WC-type NNb (P-6m2, #187), on the lattice of WN by RPBE => electronic density of states near the Fermi level (within about 0.2 eV) 0.092 states/eV per atom
CHf$_{2}$N$_{3}$Zr$_{2}$ (R3m, #160), +2% uniaxial strain along [0001] by PBEsol => electronic density of states near the Fermi level (within about 0.2 eV) 0.276 states/eV per atom, E$_{strain}$ 5.209 meV atom⁻¹, uniaxial stress (+ tensile, − compressive) 7.316 GPa
BaCd4La (F-43m) by PBEsol+SOC => electronic density of states near the Fermi level (within about 0.2 eV) 0.679 states/eV per atom
wüstite (FeO), +0.5% biaxial strain in the (001) plane by PBE => electronic density of states near the Fermi level (within about 0.2 eV) 0.637 states/eV per atom, mean Fermi velocity ⟨v$_{F}$⟩ 3.179 10⁵ m/s, spin polarization near the Fermi level -96.45 %, largest on-site spin moment 3.578 Bohr magnetons; vs measured: FeO (Fm-3m): ordered moment 4.03 μB (for Fe, for the composition Fe₀.₉₉O, at 8 K, by neutron diffraction, on a powder)
zirconium iron telluride (Zr$_{6}$FeTe$_{2}$) (P-62m, #189), +3% biaxial strain in the (0001) plane by MS2 => electronic density of states near the Fermi level (within about 0.2 eV) 0.690 states/eV per atom
Mg2CdPI2Cl (P4/mmm) by PBE => electronic density of states near the Fermi level (within about 0.2 eV) 0.099 states/eV per atom, polycrystalline shear modulus in the Voigt-Reuss-Hill approximation 23.19 GPa, Young's modulus (Voigt–Reuss–Hill average) 58.71 GPa, elastic stiffness coefficient c$_{11}$ 80.05 GPa, elastic stiffness coefficient c$_{12}$ 28.94 GPa, elastic stiffness coefficient c$_{13}$ 21.18 GPa
Pb2ZnS2Te (I4mm), at 6 GPa by PBE => electronic density of states near the Fermi level (within about 0.2 eV) 0.218 states/eV per atom
NbRu$_{3}$Al$_{2}$ intermetallic (P-3m1, #164) by r2SCAN => electronic density of states near the Fermi level (within about 0.2 eV) 0.429 states/eV per atom